Calculated properties

CuGaSSe [Cc], -1.2% biaxial strain in the (100) plane
functional: AM05+U
mean electron mass: 0.13 electron masses

Ni₄GeSn [P6̄m2, No. 187], at 7.5 GPa
functional: r2SCAN
volume: 12.1 Å³ per atom

Pb₂Au₃Ag₃ [R3m, No. 160]
functional: PBEsol
density: 14.16 g/cm³
mean distance to the nearest neighbour: 2.919 Å
lattice constant a: 4.798 Å
lattice constant c: 23.46 Å
mean distance from the Pb site to its 8 nearest neighbours: 2.936 Å

RuTiCo₂Si₈ [Pmm2, No. 25]
functional: PBE
volume: 14.3 Å³ per atom

Nb₂SrBaO₆ [P4/mmm, No. 123]
functional: PBEsol
energy of formation: -2.99 eV per atom

Mn₂TeSe [P3m1, No. 156], spins alternating (11-20) planes
functional: PBEsol
net moment: 0.00 μB per atom

HfSSe, atomically thin sheet
functional: PBE
calculated band gap: 0.74 eV

CoFe [C2/m, No. 12], on the lattice of RuCo
functional: PBEsol
density of states within about 0.2 eV of the Fermi level: 0.855 states/eV per atom
mean Fermi velocity: 3.260 10⁵ m/s
spin polarisation near the Fermi level: -64.15 %
largest spin moment on one atom: 2.744 μB
expt.: unstrained CoFe (Pm-3m): ordered moment = 2.9 μB (for Fe)

Cs2HgCl4 [P21], +1.6% biaxial strain in the (010) plane
functional: GLLB-SC
remark: doubtful
hole mass (harmonic mean over directions): 1.651 m_e

Ni₃Co₂Fe₅ [P2/m, No. 10], +2% uniaxial strain along [010]
functional: MEAM (force field)
volume: 11.6 Å³ per atom

AlScBN₃ [P3m1, No. 156]
functional: LDA
remark: doubtful
mean electron mass: 2.26 electron masses

InP3O9 [Cc]
functional: PET-OMAD-S+D3(BJ) (machine-learned potential)
volume: 13.0 Å³ per atom
expt.: volume = 13.12 Å³/atom (diffraction)

zinc-blende GaAs [F-43m]
functional: GW (G0W0 from PBE)
calculated smallest direct gap: 1.354 eV
expt.: band gap = 1.42 eV (300 K, bulk)

NiTi₂ [Fd3̄m, No. 227]
functional: WC
calculated band gap: 0.00 eV

K2SnF6 [P-3m1]
functional: HSE06@PBE
calculated band gap: 7.41 eV

Cd₆Ca₂SiGe [P4mm, No. 99]
functional: PBEsol
lattice constant a: 6.185 Å
lattice constant c: 6.008 Å
density: 6.180 g/cm³
mean distance to the nearest neighbour: 2.767 Å
shortest distance from Ge to its first shell of neighbours: 2.584 Å
longest distance from Ge to its first shell of neighbours: 2.760 Å

MgZnO2 [P-4m2], at 12 GPa
functional: rSCAN
calculated band gap: 2.78 eV
expt.: MgZnO2 (alloy, P63mc): band gap = 4.5 eV (film)

AlCaLiP₂ [Pmmm, No. 47], -2.25% biaxial strain in the (001) plane, other dimensions held
functional: PET-MAD-S 1.6 (machine-learned potential)
energy relative to the unstrained cell: 8.349 meV/atom
mean in-plane stress, positive in tension: -2.631 GPa

Zn₂HgBeS₄ [P3m1, No. 156]
functional: MACE-MPA-0 (machine-learned potential)
energy of formation: -0.63 eV per atom

SnMn₂Si [P6̄m2, No. 187]
functional: PBEsol
energy of formation: -0.09 eV per atom

Sb [Im3̄m, No. 229]
functional: PBE
density of states within about 0.2 eV of the Fermi level: 0.639 states/eV per atom

Nb₃Hf₃C₄ [P3m1, No. 156]
functional: LDA
density: 10.52 g/cm³
mean distance to the nearest neighbour: 2.178 Å
lattice constant a: 3.172 Å
lattice constant c: 15.63 Å
mean distance from the Hf site to its first shell of neighbours: 2.237 Å

TiO₂ [P3₁21, No. 152]
functional: PBE
density: 2.193 g/cm³
mean distance to the nearest neighbour: 1.822 Å
lattice constant a: 5.755 Å
lattice constant c: 6.323 Å
mean distance from the Ti site to its 4 nearest neighbours: 1.822 Å
expt.: TiO2 (phase not stated): density = 4.2 g/cm³ (300 K)

GeSi₃O₈ [Pmmm, No. 47], at 10 GPa
functional: PET-OMAD-S (machine-learned potential)
volume: 8.0 Å³ per atom

Sr3Co2O5Cl2 [I4/mmm]
functional: PBE+D3(BJ)
remark: doubtful
net moment: 0.25 μB per atom

MoW [Cmmm, No. 65]
functional: SevenNet-0 (machine-learned potential)
energy of formation: -0.04 eV per atom

Cu₂Hg [P3̄m1, No. 164]
functional: PBE
energy of formation: 0.26 eV per atom

WVS₂Se₂ [P6̄m2, No. 187]
functional: PBE+D3(BJ)
volume: 18.1 Å³ per atom

LaVAs2Cl2 [Pm]
functional: PBE+D3(BJ)
energy of formation: -0.87 eV per atom

Al₂Sc₃N₅ [Immm, No. 71]
functional: PBEsol
volume: 10.2 Å³ per atom

ScGeSbTe₄ [Cmme, No. 67], +1.6% biaxial strain in the (001) plane, other dimensions held
functional: PBE
energy relative to the unstrained cell: 3.973 meV/atom
mean in-plane stress, positive in tension: 1.353 GPa

LaNi2Ge2 [I4/mmm]
functional: PBEsol
volume: 16.9 Å³ per atom